Simulation summary

[GGA-PBEsol] Sc2GaAlO6 (scandium gallium aluminum oxide) in Cm, -1% uniaxial strain along [010]: atomic volume = 10.8 Å^3/atom
[SevenNet-0 (machine-learned potential)] Hf2Zr5N7 (hafnium zirconium nitride) in R-3m, -2.25% biaxial strain in the (0001) plane: atomic volume = 11.9 Å^3/atom
[GFN1-xTB (tight binding)] ordered Sn0.25Ge0.375Si0.375 in Cm, -1.2% uniaxial strain along [100]: atomic volume = 24.9 Å^3/atom
[GGA-PBEsol] alpha-AlF3: atomic volume = 11.1 Å^3/atom; vs expt.: volume 10.90 Å³/atom (diffraction)